Calculated properties

Calculations on Sr3Al2As4 [C2/c] with AMSET without the carriers' screening of phonons (r2SCAN's bands fitted to HSE06's, with spin-orbit coupling) yield an electron mobility at 600 K (AMSET) of 9 cm² V⁻¹ s⁻¹, a maximum n-type power factor at 600 K (AMSET) of 8.8 μW/(cm K²), an AMSET-predicted Seebeck coefficient α at 600 K for 10¹⁹ cm⁻³ electron doping of -415 uV/K, a peak dimensionless figure of merit for electron carriers at 600 K with an assumed phonon thermal conductivity κph of 0.38, an AMSET electron mobility along the second-best axis at 600 K of 10 cm² V⁻¹ s⁻¹ and a polar optical phonon scattering rate of electrons in the pure crystal at 600 K of 232.3 per ps.

Calculations on Cu3NbTe2Se2 [Cmm2] with r2SCAN+rVV10 yield a G of 26 GPa and a Young modulus of 64 GPa.

With r²SCAN, we obtain for Mn10Ge3Si3 [P-62m] a maximum local moment m_max of 3.36 μ_B, a saturation magnetic polarisation Js of 1.60 T, an unsigned degree of spin polarisation at EF of 14 % and an energy by which FM order is favored over the best competing order of 47 meV per magnetic atom.

With HSE, we obtain for ScNbO2(SeO3)2 [P2_1/c] a theoretical lowest direct bandgap of 5.05 eV, a mass density of 3.75 g cm⁻³ and an energy relative to the most stable decomposition products of 58 meV/atom.

With AMSET without the carriers' screening of phonons (r2SCAN's bands fitted to HSE06's, with spin-orbit coupling), we obtain for lithium metathiogermanate [Cmc2_1] a ratio of POP to total scattering rate for electrons in the pristine crystal at T = 600 K of 92 %, an n-type power factor anisotropy at 600 K (AMSET, best-axis peak over worst-axis value at the same doping) of 2.8, a peak n-type thermoelectric power factor S²σ at 600 K along the most favorable axis, from AMSET of 8.0 μW/(cm K²), an electrical conductivity at an electron concentration of 10¹⁹ cm⁻³ and 600 K (AMSET) of 9 S/cm and a μe (n = 10¹⁹ cm⁻³, 600 K, AMSET) of 6 cm² V⁻¹ s⁻¹.

Calculations on C14 Laves phase NbFe2 [P6_3/mmc] with r²SCAN yield a bulk elastic modulus of 174 GPa.

With r²SCAN, we obtain for Hg2CdSe2S [Imm2] (carriers: holes, per-atom: 0.05) a r2SCAN superconducting transition temperature at a doping of 0.05 holes per atom of 0.0 K, an anisotropic Tc at a doping of 0.05 holes per atom (r2SCAN) of 0.0 K, a r2SCAN electron-phonon coupling constant λ at a doping of 0.05 holes per atom of 0.154 and an ω_log (r2SCAN, 0.05 holes/atom) of 5.7 meV.

Calculations on TiTa2Nb2 [C2/m] with GGA-PBEsol yield a total magnetic moment per atom of 0.00 Bohr magnetons per atom.

Calculations on Sc2BiO [P4/nmm] with r2SCAN+rVV10, with independent particles yield a k_film(193 nm) of 1.93, a n_film(193 nm) of 1.40 and a thickness for OD 3 at 193 nm of 57 nm.

Calculations on ordered BeTe0.75Se0.25 [P-4m2] (temperature: 300, mass of: Se, mass: 127.6) with Boltzmann equation in r2SCAN+rVV10, with Se's mass set to 127.6 yield a r2SCAN Boltzmann-transport lattice thermal conductivity κ_lat at 300 K, averaged over x, y and z, with the mass of one element artificially changed of 47.52 W/(m·K), a r2SCAN Boltzmann-transport lattice thermal conductivity κl along the best-conducting direction at 300 K after mass substitution on one element of 50.92 W/(m·K), a lattice thermal conductivity along the least conductive direction at 300 K (BTE, r2SCAN, one element's atomic mass modified) of 40.71 W/(m·K), a κL,max/κL,min at 300 K (r²SCAN, BTE, mass of one element modified) of 1.25, a κ_lat (avg., isotopically pure, 300 K, r2SCAN-BTE, mass of one element modified) of 66.47 W/(m·K) and an average frequency-normalised phonon broadening at 300 K from Boltzmann transport in r2SCAN with a modified mass for one element of 0.40 %.

With HSE, we obtain for Bi4ZnO9 [P2/c] a formation enthalpy of -0.93 eV/atom.

With HSE, we obtain for CdSbO3 [R3] a theoretical Eg of 2.21 eV.

With r²SCAN, we obtain for the (010) facet of CuCdGaS3 [Cm] a surface energy σ of 0.44 J/m².

Calculations on ZrTaSi [Pnma] with r²SCAN yield a mass density of 9.27 g cm⁻³, an energy relative to the most stable decomposition products of -44 meV/atom, a cohesive energy of the solid of 6.89 eV/atom and a N(EF) of 0.53 per eV per atom.

With Boltzmann equation in r2SCAN, we obtain for Ca2ZnO3 [Cmc2_1] a proportion of κL due to wave-like phonon tunnelling at 300 K (Boltzmann equation, r2SCAN) of 3.17 %, a ratio of κL in the most conductive direction to that in the least conductive at 300 K (Boltzmann transport, r²SCAN) of 2.27, a minimum over directions of the lattice thermal conductivity κl at 300 K from r2SCAN Boltzmann transport of 7.82 W/(m·K), an average phonon linewidth-to-frequency ratio at 300 K from the Boltzmann transport equation with r2SCAN of 2.07 % and an average lattice thermal conductivity at 300 K (r2SCAN) of 11.5 W/(m·K).

Calculations on bismuth zinc oxyborate [Pba2] with HSE yield a theoretical Eg of 3.75 eV. As measured, Bi2ZnB2O7 (phase not stated) has a band gap of 3.03 eV.

Calculations on Ho4AsS3 [Pm-3m] with r²SCAN yield a mass density of 8.06 g cm⁻³, an energy relative to the most stable decomposition products of -2 meV/atom and a N(EF) of 0.37 per eV per atom.

Calculations on ordered Hg0.5Cd0.5O [C2/m] with r²SCAN yield a cell volume per atom of 16.1 Å3/atom. Experiment gives it a volume of 15.04 Å³/atom (diffraction).

With r²SCAN, we obtain for CaV2O4 [Pnma] a total magnetic moment per atom of 0.00 Bohr magnetons per atom.

With r2SCAN+rVV10, we obtain for Ti2BN [Cmcm] a cell volume per atom of 10.0 Å3/atom.

With B3LYP, we obtain for paraelectric lithium niobate a theoretical lowest direct bandgap of 4.35 eV, a theoretical energy gap including spin-orbit interaction of 4.23 eV, a mass density of 4.57 g cm⁻³ and an energy relative to the most stable decomposition products of 29 meV/atom. In the lab, LiNbO3 (R3c) shows a smallest direct gap of 3.9 eV (single crystal, 298 K, direct transition), an optical gap of 3.91 eV (UV absorption edge at an absorption coefficient of 20 cm-1) and a density of 4.7 g/cm³ (single crystal, Li-deficient).

Calculations on barium zirconium borate [R-3c] with DD-r2SCANH with spin-orbit coupling yield a theoretical Eg of 7.73 eV.

Calculations on the (110) surface of FeNi7 [Fm-3m] with r²SCAN yield a workfunction of 4.51 eV.

Calculations on TiMoN2 [P6_3/mmc] with r²SCAN yield a formation enthalpy of -1.12 eV/atom.

With HSE, we obtain for Li2BeSiS4 [I-4] a theoretical lowest direct bandgap of 4.19 eV.

Calculations on lead [Fm-3m] with Meep, on r2SCAN+rVV10 yield a photomask dense-line image contrast of 95.7 % and a mask ΔBF between two pitches of 21.2 nm.

Calculations on the (110) facet of Cs12Rb3Au4 [Im-3m] with r²SCAN yield a surface energy σ of 0.11 J/m².

With HSE, we obtain for ordered MgSn0.5Ge0.5N2 [Pmn2_1] a theoretical lowest direct bandgap of 2.73 eV.

With r2SCAN+rVV10, we obtain for chalcopyrite CuBS2 a maximum acousto-optic figure of merit M2 for longitudinal waves of 4.83 10⁻¹⁵ s³/kg, a Brillouin figure (n⁷p²/ρv)_max of 633.8 10⁻⁹ m² s/kg, a dn_avg/dP of 3.09 10⁻³ per GPa and a maximum stress-optic coefficient of 18.8 per TPa.

With r2SCAN with the coupling to phonons, we obtain for trinickel diarsenide [Ibam] a Sommerfeld constant from r2SCAN with any spin-orbit coupling correction included of 7.83 mJ/(mol K²).

With r²SCAN, we obtain for ordered PtSe0.5S0.5 [P-4m2] a bulk elastic modulus of 130 GPa.

With r2SCAN+rVV10, we obtain for ordered CdTe0.875S0.125 [F-43m] a theoretical Eg of 0.86 eV.